DFT results

r²SCAN gives Mn2Rh4Se3S5 (space group Cm) a largest site-resolved magnetic moment of 4.07 μ_B, a μ_0M of 0.00 T and an energy of the lowest non-ferromagnetic order relative to the ferromagnetic state of -68 meV per magnetic atom. PBE0 predicts that RbClO4 (space group I41/amd) has a computed E_g of 8.35 eV. r²SCAN+rVV10 gives MgSO3·5H2O (space group P1) an average volume per atom of 8.7 Å^3/atom. r²SCAN+rVV10 gives indium tin telluride (InSnTe) (space group R-3m) a mass per unit volume of 5.63 g cm⁻³, an energy relative to competing phases of 15 meV atom⁻¹ and a crystal binding energy relative to isolated atoms of 3.12 eV/atom. r²SCAN+rVV10 gives TlFeTe2 (space group C2/m) a mass per unit volume of 6.97 g cm⁻³, an energy relative to competing phases of 7 meV atom⁻¹ and a crystal binding energy relative to isolated atoms of 3.26 eV/atom. r²SCAN gives indium tungsten oxide (In2WO6) (space group P2_12_12) a ΔH_f of -2.04 eV/atom. r²SCAN predicts that NaAl2 intermetallic (space group Fd-3m) has an average volume per atom of 20.5 Å^3/atom. PBEsol gives MnU2O6 (space group Immm) (remark: the magnetic order is undecided) a magnetic moment of 0.22 μB per atom. r²SCAN+rVV10 predicts that silver vanadium sulfide (Ag3VS4) (space group P4_2/n) has a ΔH_f of -0.40 eV/atom. r²SCAN gives barium indium antimonide (BaIn2Sb2) (space group P6_3/mmc) a magnetic moment of 0.00 μB per atom. r²SCAN+U predicts that CuFeF5 (space group C2) has a ΔH_f of -2.24 eV/atom. r²SCAN predicts that lithium cerium osmium boride (LiCeOs2B8) (space group Amm2) has a ΔH_f of -0.36 eV/atom. PBE gives TmPtGa intermetallic (space group P-62m) an average volume per atom of 19.3 Å^3/atom. r²SCAN gives BaCrPF (space group P4/nmm) a mass per unit volume of 4.83 g cm⁻³, an energy relative to competing phases of 1 meV atom⁻¹, a crystal binding energy relative to isolated atoms of 4.54 eV/atom and a total DOS at the Fermi energy of 0.29 per eV per atom. r²SCAN+U+rVV10 gives CuNiBr3Cl (space group Pc) a maximum altermagnetic splitting ΔE_max of 0.22 eV, a mean altermagnetic spin-splitting energy ⟨ΔE⟩ of 0.052 eV and an energy gain of the most stable altermagnetic configuration over the lowest non-altermagnetic one of 1.6 meV per magnetic atom. PBE gives half-Heusler MnPtSn an average volume per atom of 20.0 Å^3/atom. In experiments on it, the volume is 20.48 Å³/atom (diffraction). r²SCAN gives RbHg2F6 (space group P4/m) a ΔH_f of -1.79 eV/atom. r²SCAN+rVV10 predicts that CsRbCr2Br6 (space group P4/mmm) has an average volume per atom of 29.1 Å^3/atom. r²SCAN+D4 predicts that (CNCl)(CCl4) (space group Cc) has a ΔH_f of -0.05 eV/atom. r²SCAN+D4 predicts that LuBiTe2S (space group R3m) has a ΔH_f of -1.03 eV/atom. r²SCAN+U gives Sc2V5O8 (space group P2) a mass per unit volume of 4.86 g cm⁻³. G0W0@r²SCAN, before the exciton gives potassium hafnium sulfide (K2HfS3) (space group Fddd) a computed G0W0 band gap without excitonic effects of 3.69 eV. r²SCAN+U predicts that barium manganese oxide (BaMn2O8) (space group Fddd) (spin-restricted) has a mass per unit volume of 3.38 g cm⁻³. As measured, BaMn2O8 (orthorhombic, Fddd) has a density of 3.78 g/cm³ (pycnometry). HSEsol predicts that silver beryllium phosphide (AgBeP) (space group P4/nmm) has a computed E_g of 1.48 eV.